{"compound": "V₂O₅", "space_group": "Cmm2, orthorhombic", "expt.": "V2O5 (Pmmn): smallest direct gap 2.3 eV (powder, diffuse reflectance)", "method": "DFT-HSE06", "theoretical E_g^dir [eV]": 3.54}
{"compound": "AgClF", "space_group": "P4₁, tetragonal", "method": "DFT-HSE06", "theoretical E_g^dir [eV]": 1.75}
{"compound": "KLaTaMoO₆", "space_group": "P1, triclinic", "method": "DFT-HSE06", "theoretical E_g^dir [eV]": 2.05}
{"compound": "Pb₂PoS", "space_group": "R-3m, rhombohedral", "method": "r2SCAN+rVV10", "theoretical E_g^dir [eV]": 0.25}
{"compound": "Gd₂MgO₄", "space_group": "Pbam, orthorhombic", "method": "DFT-r2SCAN", "theoretical E_g^dir [eV]": 3.10}
{"compound": "ZnMn2SiS5", "space_group": "Cmm2", "method": "r2SCAN+rVV10", "theoretical E_g^dir [eV]": 2.60}
{"compound": "InHf₃N₅", "space_group": "P-1, triclinic", "method": "DFT-r2SCAN", "theoretical E_g^dir [eV]": 1.48}
{"compound": "calcite-type MgCO₃", "method": "DFT-HSE06", "theoretical E_g^dir [eV]": 7.68}
{"compound": "Ni₃MoO₆", "space_group": "R3, rhombohedral", "method": "r2SCAN+U", "theoretical E_g^dir [eV]": 2.00}
{"compound": "RbAgMoS₄", "space_group": "I-4, tetragonal", "method": "r2SCAN+rVV10", "theoretical E_g^dir [eV]": 1.78}
{"compound": "Al₂VO₄", "space_group": "P4₁22, tetragonal", "method": "DFT-r2SCAN", "theoretical E_g^dir [eV]": 1.94}
{"compound": "Pb₂MnSi₂O₇Cl", "space_group": "P4bm, tetragonal", "method": "DFT-HSE06", "theoretical E_g^dir [eV]": 3.92, "crystallographic density D_x [g cm⁻³]": 5.78, "energy above the convex hull of competing phases [meV atom⁻¹]": 25}
{"compound": "Mn₉Te₂Cl₁₆", "space_group": "Pnnm, orthorhombic", "method": "DFT-HSE06", "theoretical E_g^dir [eV]": 1.81}
{"compound": "Mg3MoN4", "space_group": "P-1", "method": "DFT-HSE06", "theoretical E_g^dir [eV]": 2.91}
{"compound": "Sc₂Te₂Se", "space_group": "Fdd2, orthorhombic", "method": "r2SCAN+rVV10", "theoretical E_g^dir [eV]": 0.27}
{"compound": "CsPbBi", "space_group": "C222₁, orthorhombic", "method": "DFT-HSE06", "theoretical E_g^dir [eV]": 1.30, "theoretical band gap in the presence of spin-orbit coupling [eV]": 0.94}
{"compound": "α-KAlH₄", "method": "DFT-HSE06", "theoretical E_g^dir [eV]": 6.22}
{"compound": "ZnCr₂Te₄", "space_group": "Fd-3m, cubic", "method": "DFT-HSE06", "theoretical E_g^dir [eV]": 0.52}
{"compound": "TiTeF₈", "space_group": "Pbca, orthorhombic", "method": "r2SCAN+rVV10", "theoretical E_g^dir [eV]": 4.15}
{"compound": "ZrRuO₄", "space_group": "I4₁md, tetragonal", "method": "r2SCANh", "theoretical E_g^dir [eV]": 1.37, "crystallographic density D_x [g cm⁻³]": 6.07, "energy above the convex hull of competing phases [meV atom⁻¹]": 113}
{"compound": "Rb₂GeF₆", "space_group": "P4/mmm, tetragonal", "method": "DFT-r2SCAN", "theoretical E_g^dir [eV]": 1.81}
{"compound": "RbInSiO₄", "space_group": "R-3, rhombohedral", "method": "r2SCANh", "theoretical E_g^dir [eV]": 4.31, "crystallographic density D_x [g cm⁻³]": 3.80, "energy above the convex hull of competing phases [meV atom⁻¹]": 140}
{"compound": "WOCl₃", "space_group": "P-42₁m, tetragonal", "method": "r2SCAN+U+rVV10", "theoretical E_g^dir [eV]": 1.25}
{"compound": "Na₇VO₆", "space_group": "P2₁3, cubic", "method": "r2SCANh", "theoretical E_g^dir [eV]": 3.31, "crystallographic density D_x [g cm⁻³]": 2.65, "energy above the convex hull of competing phases [meV atom⁻¹]": 30}
{"compound": "LiMnO2", "space_group": "C2/c", "method": "r2SCAN+U", "theoretical E_g^dir [eV]": 1.62}
{"compound": "Mg2NBr", "space_group": "R-3m", "method": "DFT-HSE06", "theoretical E_g^dir [eV]": 3.29}
{"compound": "BaTaO2N", "space_group": "Pmc21", "method": "DFT-HSE06", "theoretical E_g^dir [eV]": 2.35}
{"compound": "NaRuO₂F₂", "space_group": "P-42₁c, tetragonal", "method": "DFT-HSE06", "theoretical E_g^dir [eV]": 1.54}
{"compound": "ordered Cs₀.₇₅Rb₀.₂₅Au", "space_group": "Im-3m, cubic", "method": "DFT-HSE06", "theoretical E_g^dir [eV]": 0.68, "theoretical band gap in the presence of spin-orbit coupling [eV]": 0.66}
{"compound": "Na2RuO4", "space_group": "Fddd", "method": "DFT-HSE06", "theoretical E_g^dir [eV]": 2.43}
{"compound": "SrGa2Sn3", "space_group": "Pnma", "method": "DFT-r2SCAN", "theoretical E_g^dir [eV]": 0.21}
{"compound": "BiZn2Mn2AlTe4", "space_group": "R3m", "method": "DFT-HSE06", "theoretical E_g^dir [eV]": 1.40}